HSE06 hybrid DFT gives monoclinic AuSbAs$_2$ in C2/m, #12 a calculated bandgap energy of 0.00 eV.
HSE06 hybrid DFT gives orthorhombic ScCaF$_5$ in Immm, #71 a calculated bandgap energy of 9.06 eV.
HSE06 hybrid DFT predicts that Cs2Zn2F7 in Cmmm has a calculated bandgap energy of 0.00 eV.
HSE06 hybrid DFT gives orthorhombic MnOHCl in Pnma, #62 a calculated bandgap energy of 4.72 eV.
r2SCAN meta-GGA gives La2Pd6In in P-3m1 a calculated bandgap energy of 0.00 eV.
r2SCAN meta-GGA gives tetragonal YbSi$_3$ in I4/mmm, #139 a calculated bandgap energy of 0.00 eV.
HSE06 hybrid DFT predicts that monoclinic PaTlCs$_2$S$_4$ in P2/m, #10 has a calculated bandgap energy of 2.06 eV.
HSE06 hybrid DFT predicts that orthorhombic Gd$_3$Ba$_3$NaSi$_6$O$_{20}$ in Ama2, #40 has a calculated bandgap energy of 6.39 eV.
HSE06 hybrid DFT predicts that Mg30ZnMnO32 in P4/mmm has a calculated bandgap energy of 4.35 eV.
HSE06 hybrid DFT predicts that cubic Mn$_2$CuSe$_2$S$_2$ in F$\bar{4}$3m, #216 has a calculated bandgap energy of 0.00 eV.
r2SCAN meta-GGA predicts that rhombohedral TaEuBa$_2$O$_6$ in R$\bar{3}$, #148 has a calculated bandgap energy of 0.57 eV.
HSE06 hybrid DFT gives monoclinic In$_3$LaS$_6$ in P2$_1$/m, #11 a calculated bandgap energy of 1.92 eV.
HSE06 hybrid DFT predicts that orthorhombic NH$_4$FrF$_2$ in Pnma, #62 has a calculated bandgap energy of 7.20 eV.
HSE06 hybrid DFT gives monoclinic TiBaF$_5$ in C2/c, #15 a calculated bandgap energy of 3.58 eV.
HSE06 hybrid DFT gives orthorhombic MoPaBi$_2$O$_8$ in Cmmm, #65 a calculated bandgap energy of 1.86 eV.
HSE06 hybrid DFT predicts that monoclinic GdIBr in Pm, #6 has a calculated bandgap energy of 1.12 eV.
HSE06 hybrid DFT gives orthorhombic SnSr$_2$BaS$_4$ in Imma, #74 a calculated bandgap energy of 2.72 eV.
r2SCAN+U+rVV10 predicts that MnGa2Br6Cl2 in C2/m has a calculated bandgap energy of 3.48 eV.
r2SCAN+U gives MnSnRuO6 in P42nm a calculated bandgap energy of 0.16 eV.
HSE06 hybrid DFT predicts that Sr2V(BO3)2 in R-3m has a calculated bandgap energy of 2.99 eV.
As measured, Ca3GeO (Imma) has a band gap of 0.8 eV (powder, diffuse reflectance). GW (G₀W₀@HSE06) predicts that cubic inverse perovskite Ca$_3$GeO has a calculated bandgap energy of 0.90 eV.
HSE06 hybrid DFT predicts that rhombohedral Pd$_4$Ni in R$\bar{3}$m, #166 has a calculated bandgap energy of 0.00 eV.
HSE06 hybrid DFT gives monoclinic AlFeLi$_4$O$_6$ in C2, #5 a calculated bandgap energy of 2.84 eV.
HSE06 hybrid DFT predicts that LiTl2Pu3O12 in R-3m has a calculated bandgap energy of 2.32 eV.